Compound  Space group  Case  experiment  Functional  Average volume per atom [Å3/atom]
triclinic C14H12O8S4  P-1  under biaxial strain of -2% in the (001) plane  unstrained C14H12O8S4 (P-1): volume 11.43 Å³/atom (100 K, diffraction)  rVV10  10.8
orthorhombic RuGa2  Fddd  under biaxial strain of +1% in the (001) plane  -  PBEsol  14.1
tetragonal PdNi3  I4/mmm  -  -  r²SCAN+rVV10  11.6
orthorhombic Sc6CoNi  Pmmm  uniaxial strain ε = -1.2% along [010]  -  PBEsol  19.4